Calculated properties

compound	symmetry	system	method	remark	result	lab value
monoclinic SnGe₂O₆	No. 5	under biaxial strain of +1% in the (010) plane	PBEsol	doubtful	reciprocal of the direction-averaged inverse hole effective mass 6.148 m_e	-
rhombohedral Mg-Au-Cu compound Mg₂AuCu₃	No. 166	under biaxial strain of +0.75% in the (0001) plane	EAM (force field)	-	E_strain 0.704 meV per atom; average in-plane stress (σxx + σyy)/2 (tensile > 0) 0.917 GPa	-
Ga₃In₃S₂Se₄	-	2D sheet	HSE06@PBE	-	computed minimum direct band gap 2.696 eV	-
CuPt-ordered Ga₂PAs	No. 160	-	GW (G0W0@PBE)	-	computed minimum direct band gap 1.839 eV	GaP0.5As0.5 (alloy, F-43m): smallest direct gap 2.04 eV (polycrystal, 1e+17 carriers per cm³, 300 K, electroreflectance)
rutile HfO2	P42/mnm	+1.5% biaxial strain in the (001) plane	LDA	-	computed bandgap energy 3.73 eV	unstrained HfO2 (phase not stated): band gap 5.8 eV (approximate value)
γ-TiCu	P4/nmm	-	SevenNet-0 (machine-learned potential)	-	cell volume per atom 14.4 Å³/atom	volume 14.22 Å³/atom (diffraction)
orthorhombic Al₃InP₂As₂	No. 25	uniaxial strain ∥ [100]: -1.6%	r²SCAN	-	reciprocal of the direction-averaged inverse hole effective mass 0.293 m_e; E_strain 2.198 meV per atom; uniaxial stress (+ tensile, − compressive) -1.928 GPa	-
monoclinic Ni-Cu-Al compound NiCu₂Al	No. 10	-	PBEsol	-	ΔHf -0.25 eV atom⁻¹	-
monoclinic Hg₂P₃Cl	No. 15	+1.6% axial strain along [100] at fixed cross-section	HSE06@PBE	-	computed minimum direct band gap 2.143 eV	-
hexagonal lanthana	No. 164	under biaxial strain of -4.5% in the (112̄0) plane	MACE-MPA-0 (machine-learned potential)	-	E_strain 30.03 meV per atom; average in-plane stress (σxx + σyy)/2 (tensile > 0) -6.835 GPa	-
GeTiO4	F-43m	-	r²SCAN	doubtful	CBM effective mass 3.72 m_e	-
cubic barium strontium zirconium oxide (BaSrZr₂O₆)	No. 225	-	PBEsol	-	density ρ 5.793 g/cc; avg. NN distance rNN 2.254 angstrom	-
rhombohedral Zn₂SeTe	No. 160	-	PBE	without LO-TO splitting	highest-frequency Γ mode without LO–TO splitting 199 cm-1	-
hexagonal cobalt molybdenum vanadium phosphide (Co₂MoVP₄)	No. 187	uniaxial strain ∥ [0001]: +3%	PBEsol	-	electronic density of states near the Fermi level (within about 0.2 eV) 0.438 states/eV per atom; E_strain 9.590 meV per atom; uniaxial stress (+ tensile, − compressive) 8.398 GPa	-
VSSe	-	2D sheet	PBEsol	-	avg. NN distance rNN 2.375 angstrom; thickness t measured between outermost atomic centres 3.063 angstrom; length of lattice vector a 3.199 angstrom; average distance from the V site to its 6 nearest neighbors 2.401 angstrom	-
rhombohedral H₃Cu₂O₃Br	No. 166	-	SevenNet-l3i5 (machine-learned potential)	-	ΔHf -0.72 eV atom⁻¹	CuBr2(Cu(OH)2)3 (phase not stated): formation enthalpy -378.1 kcal/mol (single crystal, 298 K)